formula; symmetry; case; measured; method; result
monoclinic ordered Sc₀.₇₅Al₀.₁₂₅In₀.₁₂₅N; P2/m; +1% axial strain along [010] at fixed cross-section; -; DFT (PBE); "strain-induced change in total energy 1.278 meV per atom; uniaxial tensile stress (negative in compression) 3.855 GPa"
TiVP₂S₆; -; 2D sheet, biaxial strain ε∥ = +1.6%; -; DFT-LDA; work function φ 4.52 eV
tetragonal ScCrO₃; P4mm; at 6 GPa; -; DFT (PBEsol); magnetization M 0.59 μB per atom
orthorhombic SrTiO₃; Imma; under uniaxial strain of -1.5% in the [100] direction; unstrained SrTiO3 (cubic perovskite, Pm-3m): smallest direct gap 3.77 eV (single crystal, 300 K, spectroscopic ellipsometry); LAK; computed direct band gap 2.542 eV